First-principles data

compound, space group, case, method, remark, theoretical band-gap energy [eV], experimental value
Pd5In2Ge, Pbam, -, HSE06 hybrid DFT, -, 0.0, -
Ag3Sn, -, "slab model of the (100) surface, t_film ≈ 9 Å, surface ∥ parent {11-20}_hex, Cu replacing the outermost Ag", r2SCAN meta-GGA, -, 0.0, -
Mg2LaPd, Cmcm, -, optB88-vdW, -, 0.0, -
K2CdGeSeS3, Cm, -, B3LYP, -, 3.8, -
Rh2Sn3(11-20) slab, P63/mmc, slab thickness = 8.3 Å, HSE06 hybrid DFT, -, 0.0, -
Ti8Al(0 0 1) slab, I4/mmm, slab thickness = 3.9 Å, HSE03, -, 0.0, -
NpSeO5, P21/m, -, HSE06+D3(BJ), doubtful: the result may owe much to the strain of another method's geometry, 3.2, -
SrZn2Ge2, P4/nmm, "(100) surface, 8.7 Å film", MS-B86bl, -, 0.0, "bulk SrZn2Ge2 (I4/mmm): band gap = 0 eV (metallic, no gap)"
Mg3PdAl3Ge2, P-62m, -, DFT-LDA, -, 0.0, -
TaNbWMo3, P21/m, -, r2SCAN meta-GGA, -, 0.0, -
PdTa2Te6, C2/m, "sheet, 2 layers", HSE06 hybrid DFT, -, 0.0, -
Zr2Co2Sn, -, "slab model of the (100) surface, ca. 11 Å thick, in the ordered crystal's own setting, outermost Co sites occupied by Mn", DFT (PBEsol), -, 0.0, -
orthorhombic SrSnO3(0 0 1) slab, Pnma, slab thickness = 5.7 Å, HSE06 hybrid DFT, -, 3.5, "SrSnO3 (Pnma): optical gap = 3.88 eV (298 K, direct allowed transition, undoped, UV-visible absorption)"
Ti2Pd, -, "slab model of the (101) surface, t ≈ 12 Å, outermost Ti atoms replaced with Mg", HSE06 hybrid DFT, -, 0.0, -
V4Mo4Cr, I4/mmm, -, HSE06 hybrid DFT, -, 0.0, -
Ba3Au4, Immm, -, HISS, -, 0.0, -
Cd2SnBr6, C2/m, "sheet, 2 layers", PBEsol+D3, -, 2.3, -
GeSc2Te4, I-4m2, -, HSE06 hybrid DFT, -, 0.8, -
LaTl2BiSe4, P2/m, -, evGW0@r2SCAN, -, 1.1, -
HfIrAl2(0 1 0) slab, Cmcm, slab thickness = 19.1 Å, HSE06 hybrid DFT, -, 0.0, -
Ba2Ti3Se8(1 1 0) slab, C2/m, slab thickness = 6.6 Å, sX-LDA, -, 1.2, -
Ca2LaIr, Pnma, "(010) surface, 14.4 Å film", HSE06 hybrid DFT, -, 0.0, -
FeIr2(1 0 0) slab, C2/m, slab thickness = 18.6 Å, HSE06 hybrid DFT, not the ground state, 0.0, -
Ru2IrCuAl2, P4/mmm, -, HSE06 hybrid DFT, -, 0.0, -
Si3GeS4, C2, -, GW (G0W0@r2SCAN), -, 1.3, -
Cs2CaCl2IBr, Cmcm, -, PBE0, -, 6.0, -
Hf4C3, R-3m, "(11-20) surface, 6.5 Å film", r2SCAN+SOC, -, 0.0, -
LaCuGa3, I4mm, -, DFT (PBEsol), -, 0.0, "band gap = 0 eV (a metal, no gap)"
Ta6Nb5(1 0 0) slab, C2/m, slab thickness = 5.9 Å, HISS, -, 0.0, -
BaCa2Mg2In2, R-3m, "(11-20) surface, 7.6 Å film", HSE06 hybrid DFT, -, 0.0, -
PbTe3(1 0 0) slab, P4/nmm, slab thickness = 11.2 Å, HSE06 hybrid DFT, -, 0.0, -
Fe4CoAl, -, "slab model of the (110) surface, t ≈ 8 Å, outermost Al atoms replaced with In", AM05, -, 0.0, -